Calculated properties

HSE06@PBE gives a sheet of hexagonal GaTe (P63/mmc) (2 layers) a calculated smallest valence-to-conduction band gap at the same k-point of 1.864 eV. When GaTe (P63/mmc) is measured, the smallest direct gap is 1.45 eV (film, optical transmission).
DFT (PBEsol) predicts that a neutral aluminum vacancy defect in In2AlGaO6 (R3, #146) (40-atom supercell) has an avg. 1NN radial relaxation around the defect (+ outward, − inward) of 0.194 angstrom and a maximum host-atom displacement Δr_max of 0.233 angstrom.
DFT (PBEsol) gives scandium(III) oxide (R-3c, #167) a C44 of 88.29 GPa, a Poisson's ratio (Hill) of 0.302, a speed of sound (longitudinal, polycrystalline) of 8.677 km s⁻¹, a transverse wave speed c_T in a polycrystalline solid of 4.617 km s⁻¹ and a Debye temperature from elastic constants of 680.3 K. Experiment gives Sc2O3 (Ia-3) a Poisson's ratio of 0.288 (polycrystal, 99.8% dense, ultrasonic pulse-echo), a longitudinal speed of sound of 8.803 km/s (polycrystal, 99.8% dense, ultrasonic pulse-echo) and a transverse speed of sound of 4.801 km/s (polycrystal, 99.8% dense, ultrasonic pulse-echo).
DFT (PBEsol) predicts that In3AlN4 (Pm, #6) has an atomic volume of 14.3 Å3/atom.
rev-vdW-DF2 predicts that Cu3TaSe3S (R3m) (remark: doubtful: it includes the strain energy of another functional's geometry) has an enthalpy of mixing ΔH_mix from the P-43m end members Cu3TaS4 and Cu3TaSe4 of -4.673 meV/atom.
DFT (PBEsol) predicts that a germanium substitutional on indium in Al3In (I4/mmm, #139) (substituted fraction x = 1/9) (remark: doubtful) has a DOS near E_F (about ±0.4 eV) of 0.388 states/eV per atom.
DFT (PBE) predicts that a neutral cadmium vacancy defect in Be3CdS2Te2 (R3m, #160) (32-atom supercell, elemental reference states) (remark: doubtful) has an E_f of 2.20 eV.
vdW-DF-cx gives an ultrathin sheet of α-molybdenum(IV) telluride (layer count 1) a directionally averaged hole effective mass (harmonic mean) of 0.719 m₀.
DFT (PBEsol) gives C54-titanium disilicide(010) (8.2-Å-thick slab) a mean nearest-neighbor separation of 2.492 angstrom, a slab thickness d between the centres of the outermost atoms of 7.079 angstrom and a minimum distance between any two atoms of 2.481 angstrom.
r2SCAN+rVV10 gives HfTiN2(010) (Pmmn, #59) (8.7-Å-thick slab) an E_vac − E_F of 2.28 eV.
SevenNet-l3i5+D3(BJ) (machine-learned potential) gives Ge substituting for Al in In2AlN3 (P3m1) (1 in 4) a substitution energy of 2.27 eV.
DFT (PBEsol) gives hexagonal iron monotelluride(11-20) (4.0-Å-thick slab) a total magnetic moment per atom of 0.73 μ_B/atom.